{"compound": "ordered CdSe0.5Te0.5", "space_group": "Pmn21", "system": "(100) face, 6.7 Å film", "method": "r2SCAN+rVV10", "ionization energy [eV]": 5.70}
{"compound": "SrTa2O6", "space_group": "C2/m", "system": "(010) face, 7.7 Å film", "measured": "bulk SrTa2O6 (orthorhombic, Pnma): band gap 4.4 eV", "method": "hybrid DFT (HSE06)", "computed smallest direct gap [eV]": 5.329}
{"compound": "Ag6InGa8", "space_group": "R-3", "system": "V_Ag[0] defect, 30-atom cell", "method": "BEEF-vdW", "density of states within about 0.4 eV of the Fermi level [states/eV per atom]": 0.306}
{"compound": "MnAl", "space_group": "Pm-3m", "measured": "MnAl (τ, P4/mmm): ordered moment 1.94 μB (for Mn)", "method": "r2SCAN+rVV10", "density of states within about 0.4 eV of the Fermi level [states/eV per atom]": 0.506, "spin polarisation near the Fermi level [%]": -39.46, "largest spin moment on one atom [μB]": 3.381}
{"compound": "Sc2Pd5Al", "space_group": "Pbam", "method": "OFR2", "density of states within about 0.4 eV of the Fermi level [states/eV per atom]": 0.522}
{"compound": "ordered TiIn0.5Al0.5", "space_group": "P4/mmm", "system": "(110) face, 6.1 Å film", "method": "DFT (r2SCAN)", "mean distance to the nearest neighbour [Å]": 2.831, "distance between the film's outermost nuclei [Å]": 4.473, "shortest distance between two atoms [Å]": 2.769}
{"compound": "Cs2PtCl4", "space_group": "P4/mmm", "system": "neutral Cs vacancy, 28-atom cell", "method": "DD-RSH-CAM", "computed widest gap near the Fermi level [eV]": 4.735, "computed gap between filled and empty levels [eV]": 0.359, "net spin moment of the cell [μB]": 1, "largest spin moment on one atom [μB]": 0.148}
{"compound": "W3VS4Se4", "space_group": "Cm", "method": "DFT (r2SCAN)", "density of states within about 0.4 eV of the Fermi level [states/eV per atom]": 0.287}
{"compound": "Sc2InN", "space_group": "P63/mmc", "method": "DFT-PBEsol", "remark": "without LO-TO splitting", "highest zone-center phonon [cm⁻¹]": 473}
{"compound": "GaAl2PSb2", "space_group": "Cm", "system": "(010) face, 8.4 Å film", "method": "hybrid DFT (HSE06)", "computed band gap [eV]": 1.48}
{"compound": "Ag2In3Bi", "space_group": "Fmm2", "method": "hybrid DFT (HSE06)", "remark": "doubtful: it includes the strain energy of another functional's geometry", "formation energy [eV per atom]": -0.01}
{"compound": "Mg3Ir2RhGa3", "space_group": "P-62m", "method": "DFT-PBEsol", "volume [Å³ per atom]": 15.3}
{"compound": "PdAuIn2", "space_group": "P-3m1", "system": "(10-10) face, 3.6 Å film", "method": "BLYP", "work function [eV]": 3.61}
{"compound": "TbAg2Si2", "space_group": "I4/mmm", "system": "V_Tb[0] defect, 25-atom cell", "method": "DFT-PBEsol", "density of states within about 0.4 eV of the Fermi level [states/eV per atom]": 1.286, "spin polarisation near the Fermi level [%]": -78.69, "net spin moment of the cell [μB]": 23.53, "largest spin moment on one atom [μB]": 5.862}
{"compound": "MgBeZn2Te4", "space_group": "Pm", "method": "PET-MAD-S 1.6 (machine-learned potential)", "volume [Å³ per atom]": 28.2}
{"compound": "Mn3FeNi2", "space_group": "P4/mmm", "method": "DFT-PBEsol", "elastic constant C13 [GPa]": 153.6, "elastic constant C33 [GPa]": 226.1, "elastic constant C44 [GPa]": 131.6, "largest spin moment on one atom [μB]": 3.390, "Poisson's ratio (Hill average)": 0.334}
{"compound": "Cs2ScCoBr6", "space_group": "P-3m1", "system": "neutral Br vacancy, 30-atom cell", "method": "B3LYP", "computed widest gap near the Fermi level [eV]": 1.866, "computed gap between filled and empty levels [eV]": 1.866, "net spin moment of the cell [μB]": 5, "largest spin moment on one atom [μB]": 1.918}
{"compound": "Zr2BN", "space_group": "Cmcm", "system": "(100) surface, 8.3 Å film", "method": "hybrid DFT (HSE06)", "remark": "doubtful: it includes the strain energy of another functional's geometry", "surface energy [J/m²]": 2.80}
{"compound": "K2TaNbO6", "space_group": "Fm-3m", "method": "vdW-DF-cx", "volume [Å³ per atom]": 12.9}
{"compound": "Y5Ge3", "space_group": "P63/mcm", "system": "Al_Ge defect, 1 in 12", "method": "DFT-PBEsol", "substitution energy [eV]": 1.63}
{"compound": "beta-NaFeO2-type MgSiN2", "system": "Pt_Si defect, 1 in 8", "method": "r2SCAN+rVV10", "net spin moment of the cell [μB]": 2, "largest spin moment on one atom [μB]": 0.827}
{"compound": "HfTi5C3N3", "space_group": "P4mm", "method": "DFT (r2SCAN)", "density of states within about 0.4 eV of the Fermi level [states/eV per atom]": 0.315}
{"compound": "Si", "space_group": "C2/m", "system": "O_i[0] defect, 54-atom cell", "measured": "undoped Si (diamond cubic, Fd-3m): band gap 1.12 eV (300 K, absorptance spectroscopy with Tauc analysis)", "method": "DD-r2SCANH", "computed widest gap near the Fermi level [eV]": 1.280, "computed gap between filled and empty levels [eV]": 1.280}
{"compound": "MgPt2Si2", "space_group": "C2/m", "system": "(010) face, 6.8 Å film", "method": "WC", "remark": "doubtful: it includes the strain energy of another functional's geometry", "surface energy [J/m²]": 2.16}
{"compound": "Y4FeZn3", "space_group": "P4/mmm", "method": "DFT (r2SCAN)", "remark": "doubtful: the run may have ended in a false, metastable or unconverged electronic or spin state", "density of states within about 0.4 eV of the Fermi level [states/eV per atom]": 0.929, "spin polarisation near the Fermi level [%]": -26.19}
{"compound": "Pd2Ag5", "space_group": "C2/m", "system": "V_Pd[0] defect, 28-atom cell", "method": "hybrid DFT (HSE06)", "density of states within about 0.4 eV of the Fermi level [states/eV per atom]": 0.220}
{"compound": "In2GaAs2Sb", "space_group": "I-4m2", "system": "(100) face, 8.6 Å film", "method": "hybrid DFT (HSE06)", "electron affinity [eV]": 3.83}
{"compound": "WO2", "space_group": "Fm-3m", "system": "(110) surface, 8.6 Å film", "method": "DFT-PBEsol", "density of states within about 0.2 eV of the Fermi level [states/eV per atom]": 0.914}
{"compound": "Sc2CoNiGa10", "space_group": "P4/mmm", "system": "Ga_Sc[0] defect, 28-atom cell", "method": "HISS", "density of states within about 0.4 eV of the Fermi level [states/eV per atom]": 0.260}
{"compound": "AgInSe2", "space_group": "R3m", "system": "(11-20) surface, 4.3 Å film", "method": "MACE-MPA-0 (machine-learned potential)", "surface energy [J/m²]": 0.18}
{"compound": "Zr2TiVC4", "space_group": "R3m", "method": "DFT-PBEsol", "volume [Å³ per atom]": 11.0}
{"compound": "Mg2Pb2Se3Te", "space_group": "P1", "system": "(010) face, 10.4 Å film", "method": "DFT-PBEsol", "remark": "doubtful: the cell's symmetry or starting geometry may have kept it from a lower structure", "surface energy [J/m²]": 0.49}